{"formula": "MnFeSb", "sg": "P-62m", "xc": "DFT (r2SCAN)", "V/N [Å3/atom]": 16.4}
{"formula": "CoNiO2", "sg": "P2/m", "case": "-2% isotropic strain within the (010) plane", "xc": "DFT (PBE)", "V/N [Å3/atom]": 9.2}
{"formula": "Ag2CuSn", "sg": "P3m1", "xc": "DFT (r2SCAN)", "V/N [Å3/atom]": 18.1}
{"formula": "ordered Mg0.5Cd0.25Zn0.25Se", "sg": "P4/mmm", "case": "-2.25% isotropic strain within the (110) plane", "xc": "DFT (PBEsol)", "V/N [Å3/atom]": 19.8}
{"formula": "Cu6Sn5", "sg": "C2/c", "xc": "DFT (LDA)", "V/N [Å3/atom]": 16.8, "experiment": "volume = 17.78 Å³/atom (diffraction)"}
{"formula": "LuFeSi2", "sg": "Pnma", "xc": "DFT (PBE)", "V/N [Å3/atom]": 15.2}
{"formula": "ordered Hf0.25Zr0.5Ti0.25O2", "sg": "C222", "case": "-1.6% [001] uniaxial strain", "xc": "DFT (PBEsol)", "V/N [Å3/atom]": 13.4}
{"formula": "Pb2BiTaO6", "sg": "P4/mmm", "xc": "DFT (PBE)", "V/N [Å3/atom]": 15.7}
{"formula": "FeB-type ZrSi", "case": "+3% isotropic strain within the (001) plane", "xc": "DFT (PBEsol)", "V/N [Å3/atom]": 18.1, "experiment": "unstrained ZrSi (Pnma): volume = 17.41 Å³/atom (diffraction)"}
{"formula": "GeSn2N4", "sg": "Pm", "xc": "PET-MAD-S 1.6 (machine-learned potential)", "V/N [Å3/atom]": 15.1}
{"formula": "ordered Hg0.5Zn0.5S", "sg": "P6_3mc", "case": "+0.75% [1-100] uniaxial strain", "xc": "PET-OMAD-S+D3(BJ) (machine-learned potential)", "V/N [Å3/atom]": 21.5}
{"formula": "willemite-II Si3N4", "sg": "I-43d", "case": "-1% [001] uniaxial strain", "xc": "SevenNet-0 (machine-learned potential)", "V/N [Å3/atom]": 9.7, "experiment": "unstrained Si3N4 (P63/m): volume = 10.39 Å³/atom (150 K, diffraction)"}
{"formula": "Mg4SiGe", "sg": "P4/mmm", "xc": "SevenNet-l3i5 (machine-learned potential)", "V/N [Å3/atom]": 21.7}
{"formula": "RuCoAl2", "sg": "P4/mmm", "xc": "SevenNet-l3i5 (machine-learned potential)", "V/N [Å3/atom]": 12.7}
{"formula": "ScYN2", "sg": "R-3m", "xc": "DFT (PBEsol)", "V/N [Å3/atom]": 12.7}
{"formula": "Mo4SSe7", "sg": "Cm", "case": "at 3 GPa", "xc": "GFN1-xTB (tight binding)", "V/N [Å3/atom]": 18.8}
{"formula": "Cs5LiS6", "sg": "Amm2", "xc": "SevenNet-0+D3(BJ) (machine-learned potential)", "remark": "doubtful: it relaxed to a cell whose proportions differ from the given one's by over 8%", "V/N [Å3/atom]": 34.7}
{"formula": "MgGeO2", "sg": "Amm2", "xc": "PET-OMat-S (machine-learned potential)", "V/N [Å3/atom]": 12.1}
{"formula": "wurtzite CdSe", "xc": "DFT (PBEsol)", "V/N [Å3/atom]": 28.2, "experiment": "volume = 28.05 Å³/atom (diffraction)"}
{"formula": "TiSnS4", "sg": "Imma", "case": "+0.5% uniaxial strain along [001]", "xc": "DFT (PBE)", "V/N [Å3/atom]": 22.5}
{"formula": "Sn3S2Se4", "sg": "P3m1", "xc": "PBE+D3(BJ)", "V/N [Å3/atom]": 24.4}
{"formula": "NaAuCl2", "sg": "P4/mmm", "xc": "SevenNet-0 (machine-learned potential)", "V/N [Å3/atom]": 21.9}
{"formula": "ordered AlP0.25As0.75", "sg": "Pmm2", "case": "+2% isotropic strain within the (001) plane", "xc": "DFT (PBEsol)", "V/N [Å3/atom]": 22.7}
{"formula": "Ga6AlN3As4", "sg": "R3m", "case": "+2% isotropic strain within the (0001) plane", "xc": "PBE+D3(BJ)", "V/N [Å3/atom]": 18.4}
{"formula": "ordered Hf0.5Zr0.5SiO4", "sg": "I-4m2", "xc": "DFT (PBE)", "V/N [Å3/atom]": 11.2}
{"formula": "Lu2FeAl3", "sg": "R-3m", "xc": "DFT (PBE)", "V/N [Å3/atom]": 18.4}
{"formula": "Sr3ZrSn2O9", "sg": "Cmmm", "case": "-2% biaxial strain in the (010) plane", "xc": "DFT (PBEsol)", "V/N [Å3/atom]": 13.3}
{"formula": "La2O3", "sg": "P6/mmm", "case": "started as P321", "xc": "DFT (PBE)", "V/N [Å3/atom]": 23.3, "experiment": "La2O3 (Ia-3): volume = 18.62 Å³/atom (diffraction)"}
{"formula": "Sn3S2Se", "sg": "P-3m1", "xc": "DFT (r2SCAN)", "V/N [Å3/atom]": 25.4}
{"formula": "hcp Ru", "sg": "P63/mmc", "xc": "DFT (LDA)", "V/N [Å3/atom]": 13.1, "experiment": "volume = 13.57 Å³/atom (diffraction)"}
{"formula": "ordered Mg0.5Zn0.5SiO3", "sg": "R3", "case": "-2.4% [11-20] uniaxial strain", "xc": "PET-OMAD-S (machine-learned potential)", "V/N [Å3/atom]": 8.8}
{"formula": "ordered Ge0.75Si0.25O2", "sg": "C2/m", "case": "+2.25% [100] uniaxial strain", "xc": "DFT (PBEsol)", "V/N [Å3/atom]": 9.1}